* Ba2AgAu4Sb3 in P-4m2: r²SCAN unit-cell parameter a 4.849 Å, c lattice constant 11.06 Å, density 9.809 g/cm^3, average nearest-neighbour interatomic distance 2.932 Å
* YTiGe in P4/nmm: r²SCAN unit-cell parameter a 4.058 Å, c lattice constant 7.653 Å, density 5.520 g/cm^3, average nearest-neighbour interatomic distance 2.823 Å; vs observed: a = 4.049, c = 7.63 Å (diffraction)
* C₆H₅ClN₂O₂ in No. 7, under 1.5 GPa pressure: rVV10 unit-cell parameter a 10.65 Å, unit cell dimension b 3.506 Å, c lattice constant 16.73 Å, density 1.845 g/cm^3, average nearest-neighbour interatomic distance 1.202 Å, min. O–1NN distance 1.256 Å; vs observed: C6H5ClN2O2 (Pc): a = 11.272, b = 3.802, c = 17.016 Å (single crystal, 293 K, single-crystal diffraction, on the paper's own axes)
* Pb2CoTeO6 in R-3, +3.6% uniaxial strain along [0001]: HSE06 unit-cell parameter a 5.635 Å, c lattice constant 14.23 Å, density 8.870 g/cm^3, average nearest-neighbour interatomic distance 2.076 Å, min. Te–1NN distance 1.923 Å, maximum first-shell bond length around tellurium 1.923 Å; vs observed: unstrained Pb2CoTeO6 (cubic, Fm-3m): density = 8.994 g/cm³ (single crystal, X-ray density from cell); unstrained Pb2CoTeO6 (rhombohedral ordered double perovskite, R-3): a = 5.678 Å (295 K, hexagonal setting, X-ray powder diffraction)